Calculated properties

cubic Zn3MgSe4 [P-43m] by GGA-PBEsol → lowest zone-center optical phonon frequency (negative if imaginary) 67.90 cm^-1, mean clamped-ion dielectric constant 6.649, orientationally averaged refractive index in the long-wavelength limit 2.579, optical birefringence (extraordinary minus ordinary) 0.000
Ti2FePd9 [P4/mmm] by PET-OMat-S (machine-learned potential) → bulk modulus B_0 170 GPa
cubic CoTa7 [Im-3m], fixed V7Co cell by HSE06 → calculated bandgap energy 0.00 eV
wolframite-type WMgO4 by WC → calculated smallest direct gap 3.522 eV; vs experimental value: band gap = 4.95 eV (77 K, excitation threshold of thermally stimulated luminescence)
tetragonal VRb2Br5 [I4mm], -0.8% [001] uniaxial strain by WC → net magnetization 0.25 μB/atom
ZrTiSi [P-62m] by r²SCAN → N(E) within ~0.2 eV of E_F 0.580 states/eV per atom
tetragonal NiTa3W2 [P4/mmm] by HSE06 → mean atomic volume 16.0 Å³ per atom
tetragonal La5CdS8 [I-4] by GGA-PBEsol → bulk modulus B_0 73 GPa
MoTaS2Se2, freestanding sheet, uniaxial Δa/a_0 = +4% at fixed transverse dimensions, with a the shortest lattice vector by r²SCAN (remark: doubtful) → work function φ 6.01 eV
tetragonal AlFeSc2C [P4/mmm], external pressure of 12 GPa by LDA → mean atomic volume 13.3 Å³ per atom
Bi2SbTe3 [P-3m1] by r²SCAN+D3(BJ) → formation enthalpy -0.21 eV/atom
triclinic C13H12N2O2 [P-1], (001) in-plane biaxial strain of +0.8% by rVV10 → strain energy per atom 0.043 meV atom⁻¹, average of the two in-plane principal stresses (tension taken as positive) 0.109 GPa
rhombohedral InCa2SbO6 [R3] by SevenNet-0+D3(BJ) (machine-learned potential) → formation enthalpy -2.32 eV/atom
orthorhombic Ni7PtCoFe3 [Pmmm] by GGA-PBEsol → N(E) within ~0.4 eV of E_F 0.850 states/eV per atom, DOS spin polarization near E_F -55.32 %, Voigt–Reuss–Hill shear modulus 113.1 GPa, modulus of elasticity (Hill average) 290.9 GPa, maximum local spin moment 2.891 μB, Poisson's ratio from the Hill-averaged bulk and shear moduli 0.286
monoclinic Cu3Au2Ca2 [C2/m], -2.4% [001] uniaxial strain by BEEF-vdW → N(E) within ~0.2 eV of E_F 0.326 states/eV per atom
Ni2AuSn4 [R-3m], at 16 GPa by r²SCAN+rVV10 → N(E) within ~0.2 eV of E_F 0.255 states/eV per atom
orthorhombic MoTaN2 [Pmma] by PET-OMAD-S (machine-learned potential) → lowest zone-center optical phonon frequency (negative if imaginary) 142.1 cm^-1
monoclinic Al3Au7 [C2/m] by r²SCAN → mean atomic volume 17.3 Å³ per atom
monoclinic SnNbHf2S8 [P2/m] by HSE06+D3(BJ) → formation enthalpy -1.34 eV/atom
tetragonal Zn2Ni5Cu [I4/mmm], fixed CuNi5Al2 cell by r²SCAN+rVV10 → N(E) within ~0.2 eV of E_F 0.766 states/eV per atom, DOS spin polarization near E_F -56.44 %, maximum local spin moment 0.518 μB
hexagonal FeV3Sc2 [P63/mmc] by GGA-PBEsol → crystal density 5.421 g cm⁻³, average nearest-neighbor distance ⟨d_NN⟩ 2.599 Å, lattice parameter a 5.185 Å, length of lattice vector c 7.857 Å, mean bond length between the V site and its 6 nearest neighbours 2.550 Å
monoclinic Pb5SSe4 [C2/m], (001) in-plane biaxial strain of -1% by GGA-PBEsol → strain energy per atom 1.871 meV atom⁻¹, average of the two in-plane principal stresses (tension taken as positive) -1.025 GPa
MgHfPtZn [P-42m] by r²SCAN+SOC (remark: doubtful: it includes the strain energy of another functional's geometry) → energy relative to the F-43m ordering 29.30 meV atom⁻¹
Mg2La3YO8 [Amm2] by GGA-PBEsol → lattice parameter a 5.444 Å, lattice constant b 5.442 Å, length of lattice vector c 12.24 Å, crystal density 6.250 g cm⁻³, average nearest-neighbor distance ⟨d_NN⟩ 2.087 Å